r²SCAN run on tetragonal HfO8SnZr2 (I-42m, #121) finished: atomic volume = 11.3 Å³/atom
LDA run on trigonal Pb3Sn (P3m1, #156), at 0.5 GPa finished: atomic volume = 37.2 Å³/atom
PBE+D3(BJ) run on Ca2ZnCl6 (C2/m) finished: atomic volume = 25.2 Å³/atom
GGA-PBEsol run on tetragonal CsMn2P2 (I4/mmm, #139), +1.6% biaxial strain in the (001) plane finished: atomic volume = 20.8 Å³/atom [measured: unstrained CsMn2P2 (I4/mmm): volume = 23.87 Å³/atom (diffraction)]
LDA run on trigonal S5SeSn3 (P3m1, #156) finished: atomic volume = 22.1 Å³/atom
CHGNet 0.3.0 (machine-learned potential) run on cubic BiCaFeO6Sr (F-43m, #216) (remark: not the ground state) finished: atomic volume = 13.7 Å³/atom
PET-OMat-S (machine-learned potential) run on L12 Fe3Ni (Pm-3m), -2.4% biaxial strain in the (111) plane finished: atomic volume = 10.0 Å³/atom
GGA-PBE run on Ta4Ni4Si7 (I4/mmm) finished: atomic volume = 13.2 Å³/atom
RPBE run on Cu3Au-type TiZn3 finished: atomic volume = 15.6 Å³/atom [measured: volume = 15.20 Å³/atom (diffraction)]
LDA run on orthorhombic HgMgSeTe (Pmm2, #25) finished: atomic volume = 29.5 Å³/atom
GGA-PBE run on tetragonal As3Ge5 (P4/mmm, #123), P4/mmm order with 58% unlike pairs finished: atomic volume = 20.1 Å³/atom
PET-OMat-S+D3(BJ) (machine-learned potential) run on antifluorite Na2O, -1.2% uniaxial strain along [111] finished: atomic volume = 13.7 Å³/atom [measured: unstrained Na2O (Fm-3m): volume = 14.25 Å³/atom (diffraction)]
PBE+D3(BJ) run on trigonal GaInN2 (P3m1, #156) finished: atomic volume = 13.6 Å³/atom
MACE-MPA-0 (machine-learned potential) run on rock salt BaO (Fm-3m, #225) finished: atomic volume = 21.8 Å³/atom
r²SCAN run on hexagonal Cu5W (P6_322, #182), at 3 GPa finished: atomic volume = 12.2 Å³/atom
r²SCAN run on WTi3Si2Ge2 (Pmm2) finished: atomic volume = 15.3 Å³/atom
PET-OMat-S (machine-learned potential) run on tetragonal NRuW (P4/nmm, #129), -1.2% uniaxial strain along [100] finished: atomic volume = 11.6 Å³/atom
EAM (force field) run on orthorhombic AgCuPtTa (Pmmm, #47) finished: atomic volume = 15.7 Å³/atom
GGA-PBE run on cubic AlCoNi (F-43m, #216) finished: atomic volume = 13.8 Å³/atom
GGA-PBE run on trigonal Al3AsP2 (P3m1, #156) finished: atomic volume = 21.7 Å³/atom
GGA-PBEsol run on LaGdCuO4 (I4mm) finished: atomic volume = 13.2 Å³/atom
GGA-PBEsol run on CuAu-ordered InGaSb2 (P-4m2) finished: atomic volume = 31.6 Å³/atom
PET-OMAD-S (machine-learned potential) run on cubic NbNiSi (F-43m, #216) finished: atomic volume = 14.7 Å³/atom
GFN1-xTB (tight binding) run on orthorhombic B3GaP4 (Amm2, #38), Ima2 order finished: atomic volume = 14.7 Å³/atom